DFT results

Formula	Symmetry	System	Theory	Remark	Result	observed
PbFCl-type CaFBr	P4/nmm	-	GW (G₀W₀@PBE)	-	computed band gap 7.67 eV	-
Ge2HfNbO6	P4/mmm	-	MACE-MPA-0 (machine-learned potential)	-	volume 13.7 Å³ per atom	-
WNiSrBaO6	F-43m	uniaxially strained by +0.8% along [001]	DFT (r2SCAN)	-	volume 12.8 Å³ per atom	-
TiWGe	P-62m	at 12 GPa	DFT (r2SCAN)	-	volume 14.9 Å³ per atom	-
nickel oxide	-	ultrathin sheet, ΔL/L_0 = +2.4% along the in-plane direction orthogonal to a shortest lattice vector, other dimensions clamped	RPBE	-	net moment 0.65 μB per atom	-
zinc-blende indium antimonide	-	uniaxially strained by +2.4% along [111]	DFT (PBE)	-	volume 37.0 Å³ per atom	unstrained InSb (F-43m): volume 34.12 Å³/atom (diffraction)
PbSiGe2	R3m	-	DFT (PBE)	-	density of states within about 0.2 eV of the Fermi level 0.160 states/eV per atom; mean Fermi velocity 6.087 10⁵ m/s	-
Ga2Al2Se3S	P3m1	-	PBE+D3(BJ)	-	computed smallest direct gap 1.593 eV	-
anti-CdI2-type dititanium oxide	-	-1.5% biaxial strain parallel to (0001)	GFN1-xTB (tight binding)	-	volume 12.3 Å³ per atom	-
scrutinyite-type tin dioxide	-	-	DFT (PBEsol)	doubtful	static permittivity 12.9	SnO2 (cassiterite, P42/mnm): static permittivity 14 (natural mineral, dielectric-liquid separation method)
ordered Sn0.5Si0.5O2	Cmmm	-	GW (G₀W₀@LDA)	-	computed smallest direct gap 4.279 eV	-
AgMg4As3 (silver magnesium arsenide)	P-6m2	-	DFT (PBEsol)	-	energy of formation -0.21 eV per atom	-